Calculated properties

According to HSE06, BiScO4 (space group P2/c) (no spin) has a computed minimum vertical gap between the valence and conduction bands of 2.82 eV and a ρ of 7.04 g/cm³.
According to r2SCANh, monoclinic Sc2(SeO3)2(SeO4) (space group #14) has a computed minimum vertical gap between the valence and conduction bands of 5.53 eV, a computed Eg^SOC of 5.47 eV, a ρ of 3.68 g/cm³ and a formation energy ΔEcp relative to the most competing phases of -12 meV/atom.
According to HSE06, NaCaAsO4 (space group Pnma) has a computed minimum vertical gap between the valence and conduction bands of 5.71 eV and a computed Eg^SOC of 5.71 eV.
According to HSE06, rhombohedral Y3ScO6 (space group #148) has a computed minimum vertical gap between the valence and conduction bands of 6.26 eV.
According to HSE06, LiLaCl4 (space group I41/a) has a computed minimum vertical gap between the valence and conduction bands of 6.32 eV.
According to HSE06, monoclinic Ag2CdSnSeS3 (space group #8) has a computed minimum vertical gap between the valence and conduction bands of 1.11 eV.
At the HSE06 level, trigonal ordered Ga0.5Al0.5N (space group #156) shows a computed minimum vertical gap between the valence and conduction bands of 4.24 eV, a computed Eg^SOC of 4.23 eV, a ρ of 4.76 g/cm³ and a formation energy ΔEcp relative to the most competing phases of 8 meV/atom.
In experiments on AgTaO3 (perovskite type), the density is 9.244 g/cm³ (X-ray cell volume). According to HSE06, orthorhombic silver tantalate has a computed minimum vertical gap between the valence and conduction bands of 3.36 eV, a computed Eg^SOC of 3.32 eV, a ρ of 9.19 g/cm³ and a formation energy ΔEcp relative to the most competing phases of 9 meV/atom.
According to HSE06, tetragonal Mg4MnSe5 (space group #82) has a computed minimum vertical gap between the valence and conduction bands of 3.35 eV and a computed Eg^SOC of 3.31 eV.
At the HSE06 level, KNbOI4 (space group C2) shows a computed minimum vertical gap between the valence and conduction bands of 1.74 eV, a ρ of 4.14 g/cm³ and a formation energy ΔEcp relative to the most competing phases of 16 meV/atom.
According to HSE06, LiLa2TaO6 (space group P21/c) has a computed minimum vertical gap between the valence and conduction bands of 5.64 eV.
As measured, GeS (Pnma) has a smallest direct gap of 1.6 eV (single crystal, room-temperature absorption). According to HSE06, orthorhombic GeS (space group Pnma) has a computed minimum vertical gap between the valence and conduction bands of 1.70 eV.
In the lab, La2Hf2O7 (Fd-3m) shows a density of 7.84 g/cm³ (pyrochlore). According to HSE06, pyrochlore lanthanum hafnate (space group #227) has a computed minimum vertical gap between the valence and conduction bands of 5.95 eV, a ρ of 7.96 g/cm³ and a formation energy ΔEcp relative to the most competing phases of -66 meV/atom.
According to HSE06, monoclinic NaDyO2 (space group #15) (remark: 4f levels left out) has a computed minimum vertical gap between the valence and conduction bands of 5.78 eV.
According to HSE06, monoclinic Cu2CdSnTeS3 (space group #8) has a computed minimum vertical gap between the valence and conduction bands of 0.95 eV, a ρ of 5.13 g/cm³ and a formation energy ΔEcp relative to the most competing phases of 26 meV/atom.
At the HSE06 level, triclinic PbAuO2 (space group #2) shows a computed minimum vertical gap between the valence and conduction bands of 1.83 eV.
According to HSE06, beta-silver metavanadate (space group #8) has a computed minimum vertical gap between the valence and conduction bands of 2.79 eV and a computed Eg^SOC of 2.72 eV.
According to r2SCAN+rVV10, monoclinic In2Te2Se (space group #9) has a computed minimum vertical gap between the valence and conduction bands of 1.30 eV.
According to HSE06, triclinic Zr7O11N2 (space group #1) has a computed minimum vertical gap between the valence and conduction bands of 4.64 eV, a ρ of 6.02 g/cm³ and a formation energy ΔEcp relative to the most competing phases of 45 meV/atom.
At the HSE06 level, tetragonal CaGa2GeN4 (space group #121) shows a computed minimum vertical gap between the valence and conduction bands of 2.91 eV.
According to HSE06, orthorhombic Mg2GaAsN4 (space group #31) has a computed minimum vertical gap between the valence and conduction bands of 3.59 eV, a computed Eg^SOC of 3.59 eV, a ρ of 4.41 g/cm³ and a formation energy ΔEcp relative to the most competing phases of 12 meV/atom.
In the lab, CdI2 (P63mc) shows a smallest direct gap of 3.8 eV (at an unstated temperature, by optical reflectivity, on a single crystal). According to HSE06, 2H-cadmium iodide has a computed minimum vertical gap between the valence and conduction bands of 3.65 eV.
According to HSE06, ilmenite-type lithium metaarsenate has a computed minimum vertical gap between the valence and conduction bands of 6.06 eV.
According to HSE06, SrTi5O11 (space group Pnma) has a computed minimum vertical gap between the valence and conduction bands of 4.37 eV and a computed Eg^SOC of 4.09 eV.